Simulation summary

L12 TaIr3 (Pm-3m) / MACE-MPA-0 (machine-learned potential) / Voigt–Reuss–Hill shear modulus: 222.1 GPa / Young's modulus (Voigt–Reuss–Hill average): 560.5 GPa / stiffness matrix element C11: 637.5 GPa / stiffness matrix element C12: 269.4 GPa / stiffness matrix element C44: 251.8 GPa / Poisson's ratio (Hill): 0.262
trigonal Al2ScN3 (P3m1), ε_[1-100] = +1.5%, uniaxial / DFT (PBEsol) / static εr: 11
cubic BN / PET-OMat-S+D3(BJ) (machine-learned potential) / compression modulus: 378 GPa; vs experiment: bulk modulus = 400 GPa (zinc blende, 300 K, adiabatic, derived from elastic constants)
YCu2InO4 (P-3m1) / DFT (PBEsol) (remark: doubtful) / hole eff. mass (directional harmonic avg.): 3.474 m0
TiO2-II (Pbcn) / DFT (PBEsol) / density: 4.360 g/cc / mean nearest-neighbour distance: 1.867 Å / unit cell dimension a: 4.538 Å / b: 5.495 Å / cell parameter along the c axis: 4.879 Å / mean Ti-site bond distance (CN = 7): 2.129 Å; vs experiment: density = 4.33 g/cm³ (columbite TiO2-II), a = 4.531, b = 5.501, c = 4.906 Å (powder, on the paper's own axes)
monoclinic LiNi3AlO5 (C2/m) / PBE+U / heat of formation: -2.0 eV per atom
rock salt EuO, ε_[111] = +0.5%, uniaxial / LAK / total magnetic moment per atom: 3.5 μB/atom; vs experiment: unstrained EuO (NaCl type, Fm-3m): saturation moment per atom = 3.4 μB (0 K)
tetragonal FeCo2Ni (P4/mmm) / RPBE / total magnetic moment per atom: 1.7 μB/atom
monoclinic Pt8GeSi7 (Pm) / PET-OMat-S (machine-learned potential) / cell volume per atom: 15 Å³ per atom
Li2SrTa2Se7 (I4/mmm) / PET-MAD-S 1.6 (machine-learned potential) / heat of formation: -1.1 eV per atom
VWS2Se2, sheet, +4% uniaxial strain in its plane, at right angles to a shortest lattice vector / r²SCAN+SOC / computed electronic band gap: 0.0 eV
hexagonal Ti2PSn (P6_3/mmc) / DFT (PBEsol) / cell volume per atom: 17 Å³ per atom
orthorhombic ZrHfSi2 (Pmmn) / DFT (PBE) (remark: doubtful: it includes the strain energy of another functional's geometry) / heat of formation: -0.5 eV per atom
TaNbN2 (P-6), +1.5% biaxial strain in the (0001) plane / PW91 (remark: doubtful) / D(E) averaged from about 0.4 eV below to about 0.4 eV above EF: 0.132 states/eV per atom
monoclinic Cu2NiZr2F14 (C2/m) / PBE+U / heat of formation: -3.1 eV per atom
orthorhombic Ca2ZrSnO6 (Pmm2) / rigid-ion Morse (force field) (remark: without LO-TO splitting) / highest phonon wavenumber at q = 0 (without LO–TO splitting): 968 cm^-1
monoclinic NbCl2Br2 (Cm) / PBE+D3(BJ) / cell volume per atom: 27 Å³ per atom
tetragonal Sr2RuNbO6 (P4/mmm), ε_[001] = -2%, uniaxial / DFT (PBEsol) / total magnetic moment per atom: 0.1 μB/atom
monoclinic BiSbS3 (Cm) / PBE+D3(BJ) / computed electronic band gap: 0.4 eV
tetragonal LuTaO4 (P-4m2), under an applied pressure of 5 GPa / DFT (PBE) / frequency of the lowest Γ-point optical mode (negative values denote imaginary frequencies): -152.7 cm^-1 / average ε∞: 5.888 / n∞ (orientational average): 2.427 / double refraction (ne − no): -0.267; vs experiment: LuTaO4 (M'-type fergusonite, P2/a, P2/c) at ambient pressure: electronic permittivity = 4.18 (ceramic, 300 K, infrared reflectivity fit)
W4Se5Te3 (P3m1), -1% uniaxial strain along [1-100] / PBE+D3(BJ) / hole eff. mass (directional harmonic avg.): 1.044 m0 / E_strain: 1.287 meV/atom / σ (uniaxial, tension positive): -1.823 GPa
L10 PtPd (P4/mmm) / DFT (PBEsol) / unit cell dimension a: 2.752 Å / cell parameter along the c axis: 3.899 Å / density: 16.96 g/cc / mean nearest-neighbour distance: 2.752 Å / smallest first-neighbour distance of platinum: 2.752 Å / maximum distance from Pt to its first-shell neighbors: 2.754 Å
orthorhombic Ba2ZrTiO6 (Pmm2), under an applied pressure of 6 GPa / DFT (PBE) / cell volume per atom: 14 Å³ per atom
YAl2N3 (Cm) / DFT (PBE) / density: 3.937 g/cc / mean nearest-neighbour distance: 1.956 Å / unit cell dimension a: 12.10 Å / b: 3.352 Å / cell parameter along the c axis: 7.951 Å / lattice angle β of the conventional cell: 104.7 °
monoclinic In2Al3BN6 (Cm) / r2SCAN meta-GGA / unit cell dimension a: 11.81 Å / b: 3.147 Å / cell parameter along the c axis: 7.367 Å / density: 5.060 g/cc / mean nearest-neighbour distance: 1.822 Å / lattice angle β of the conventional cell: 103.6 °
rutile VO2 (P42/mnm) / PBEsol+U (remark: doubtful: the run may have ended in a false, metastable or unconverged electronic or spin state) / cell volume per atom: 10 Å³ per atom; vs experiment: volume = 9.77 Å³/atom (diffraction)
I-AuBr (I41/amd), +1% biaxial strain in the (110) plane / DFT-LDA (remark: doubtful: it relaxed to a cell whose proportions differ from the given one's by over 8%) / computed smallest valence-to-conduction band gap at the same k-point: 1.162 eV
hexagonal BaSnO3 (P6_3/mmc) / HSEsol / computed electronic band gap: 3.5 eV; vs experiment: BaSnO3 (perovskite, Pm-3m): band gap = 3.1 eV
hexagonal SiGe (P6_3/mmc) / DFT-LDA / Fermi-surface average of vF: 11.88 10⁵ m/s / relative energy E_rel (reference: I-4m2 structure): 47.25 meV/atom
monoclinic GaAl6P7 (Cm), under biaxial strain of -2% in the (010) plane / r2SCAN meta-GGA / cell volume per atom: 20 Å³ per atom
tetragonal Sr2CdAlBi4 (I-4m2) / TPSS / D(E) averaged from about 0.2 eV below to about 0.2 eV above EF: 0.241 states/eV per atom
CaMg2PBi (P3m1), +3.6% biaxial strain in the (11-20) plane / MACE-MPA-0+D3(BJ) (machine-learned potential) / frequency of the lowest Γ-point optical mode (negative values denote imaginary frequencies): 94.60 cm^-1